With r2SCAN+U, we obtain for Lu3Ni2TaO9 (Cc) a calculated least direct gap of 2.65 eV.
With r2SCAN meta-GGA, we obtain for monoclinic La₂O(CN₂)₂ (Pm, no. 6) a net magnetic moment of 0.00 μB/atom.
Calculations on orthorhombic CrTa₂O₆ (Immm, no. 71) with DFT (PBE) yield a density of 7.60 g/cm³, an energy above competing phases of 83 meV/atom and a cohesive energy of 6.84 eV/atom.
Calculations on Ti6Mn7H2 (C2/m) with DFT (PBEsol) yield a net magnetic moment of 0.00 μB/atom.
With r2SCAN meta-GGA, we obtain for orthorhombic Be₂MnO₃ (Cmc2₁, no. 36) a density of 3.95 g/cm³, an energy above competing phases of 50 meV/atom and a cohesive energy of 5.79 eV/atom.
Calculations on clinohedrite (CaZnSiO₄·H₂O) with r2SCAN meta-GGA yield a volume of 10.7 Å³/atom. As measured, it has a volume of 10.56 Å³/atom (diffraction).
With r2SCAN meta-GGA, we obtain for CeVB4 (P6/mmm) a formation energy of -0.69 eV/atom.
Calculations on rhombohedral Mn₂FeTaO₆ (R3, no. 146) with r2SCAN+U yield a volume of 11.2 Å³/atom.